Computed values

With r²SCAN, we obtain for Cu2ZnSiSe2S2 (Pc, #7) a mean atomic volume of 19.5 Å³/atom. Calculations on GdBi3Fe4O12 (Pm) with r²SCAN yield a mean atomic volume of 11.8 Å³/atom. Calculations on Ba4ZrN4 (P-1, #2) with r²SCAN yield a mean atomic volume of 22.6 Å³/atom. With r²SCAN, we obtain for Cs2Cu2TiSe4 (P42/mcm, #132) a mean atomic volume of 27.6 Å³/atom. Measurements on Cs2Cu2TiSe4 (P42/mcm) find a volume of 27.08 Å³/atom (153 K, diffraction). Calculations on Sr5Bi3O12 (P-1, #2) with r²SCAN yield a mean atomic volume of 15.4 Å³/atom. Calculations on Mg2Cd2Te3Se (C2, #5) with r2SCAN+rVV10 yield a mean atomic volume of 32.3 Å³/atom. With r²SCAN, we obtain for Sc2Mg3Ni2 (Cmmm) a mean atomic volume of 19.1 Å³/atom. Calculations on Pt5GaP (P4/mmm, #123) with r²SCAN yield a mean atomic volume of 15.1 Å³/atom. Calculations on ScAsTe (P4/nmm) with r2SCAN+rVV10 yield a mean atomic volume of 22.0 Å³/atom. With r²SCAN, we obtain for WZnAl2 (I4/mmm, #139) a mean atomic volume of 14.6 Å³/atom. Calculations on Sc6In2O (P4/mmm) with r²SCAN yield a mean atomic volume of 20.0 Å³/atom. Calculations on Rh7Ge (Cmmm, #65) with r²SCAN yield a mean atomic volume of 13.8 Å³/atom. With r²SCAN, we obtain for V2B (I4/mcm, #140) a mean atomic volume of 10.4 Å³/atom. Calculations on Mo4O11 (Pc, #7) with r2SCAN+U yield a mean atomic volume of 15.4 Å³/atom. In the lab, Mo4O11 (Pna21) shows a volume of 15.03 Å³/atom (diffraction). With r²SCAN, we obtain for TmOF (P21/c, #14) a mean atomic volume of 13.3 Å³/atom. With r2SCAN+U, we obtain for Li3CuO3 (P42/mnm, #136) a mean atomic volume of 9.6 Å³/atom. Calculations on TiBi2H (R3m, #160) with optB86b-vdW yield a mean atomic volume of 20.4 Å³/atom. Calculations on MgTa3Fe8 (P3m1, #156) with r²SCAN yield a mean atomic volume of 13.4 Å³/atom. With r²SCAN, we obtain for MgHgZn2S4 (I-4, #82) a mean atomic volume of 21.8 Å³/atom. Calculations on Si2Te (P2/c, #13) with HSE06+D3 yield a mean atomic volume of 23.8 Å³/atom. Calculations on α-WB (I41/amd) with DFT-LDA yield a mean atomic volume of 10.1 Å³/atom. When it is measured, the volume is 10.27 Å³/atom (diffraction). Calculations on CaRhAs2 (Cmcm) with r2SCAN+rVV10 yield a mean atomic volume of 19.8 Å³/atom. Calculations on Ba3Al2P4 (Pnma) with HSEsol yield a mean atomic volume of 26.5 Å³/atom. Calculations on UH8C6O6 (P-1, #2) with r²SCAN yield a mean atomic volume of 11.2 Å³/atom. When UH8C6O6 (P-1) is measured, the volume is 10.54 Å³/atom (293 K, diffraction).